DFT results

Task: estimate the DFT-PBEsol result for rhombohedral TaNb2WC4 (space group R-3m) (R-3m chemical order, 20% hetero-pairs).
Answer: theoretical band gap 0.00 eV

Q: What does DFT-r2SCAN give for orthorhombic La2CuO4 (space group Cmce) (+3% uniaxial deformation along [010])?
A: The longest distance from O to its first shell of neighbours is 2.721 Å and the mean transverse strain is -0.962 %.

Task: estimate the DFT-PBEsol result for rhombohedral PbHfS3 (space group R-3) (sheared by +1.5% between the [11-20] and [0001] axes).
Answer: energy relative to the unstrained cell 0.336 meV/atom and shear stress 0.294 GPa

Task: estimate the DFT (LDA) result for SnSe2 (space group I4/mcm).
Answer: volume 24.2 Å³/atom
When SnSe2 (P-3m1) is measured, the volume is 25.73 Å³/atom (diffraction).

Q: What does DFT-HSE06 give for CsCdCl2Br (space group P4/mmm)?
A: The formation energy is -1.54 eV/atom.

Task: estimate the PET-MAD-S 1.6 (machine-learned potential) result for cubic BaNbF6 (space group Fm-3m).
Answer: volume 24.3 Å³/atom

Task: estimate the OFR2 result for monoclinic C2H4Sb4 (space group P21/c) (biaxial ε∥ = +2%, (010) plane).
Answer: density of states within about 0.4 eV of the Fermi level 0.157 states/eV per atom

Task: estimate the DFT-r2SCAN result for orthorhombic PdSiSe (space group Pca21) (using the PdSiS cell parameters).
Answer: mean distance to the nearest neighbour 2.326 Å and mean distance from the Se site to its 4 nearest neighbours 2.469 Å

Task: estimate the DFT-HSE06 result for hexagonal UCuSn (space group P63/mmc) (+3% biaxial strain in (0001), no Poisson relaxation).
Answer: theoretical band gap 0.00 eV
As measured, unstrained UCuSn (CaIn2 type, P63/mmc) has a band gap of 0 eV (a metal, no gap).

Q: What does optPBE-vdW give for orthorhombic RuNiCu5Al (space group Pmm2)?
A: The volume is 12.5 Å³/atom.

Q: What does r2SCAN+D3(BJ) give for orthorhombic SiSe (space group Imma)?
A: The lattice constant a is 3.497 Å, the lattice constant b is 3.956 Å, the lattice constant c is 15.13 Å, the density is 3.397 g/cm³ and the mean distance to the nearest neighbour is 2.295 Å.

Q: What does BEEF-vdW give for tetragonal BaMgIn3 (space group I-4m2) (-1.5% uniaxial deformation along [100])?
A: The volume is 30.7 Å³/atom.

Task: estimate the DFT-PBEsol result for triclinic Cu2ZnSnSSe3 (space group P1).
Answer: volume 21.8 Å³/atom

Q: What does DFT-PBEsol give for Cs2SrCdSb2 (space group P-4m2)?
A: The formation energy is -0.63 eV/atom.

Task: estimate the DFT-HSE06 result for tetragonal Rb2GeClBr5 (space group I4mm) (biaxial ε∥ = +2.4%, (001) plane).
Answer: electron effective mass 0.47 m_e

Task: estimate the DFT-HSE06 result for tetragonal ScAsTe (space group P4/nmm).
Answer: bulk modulus 77 GPa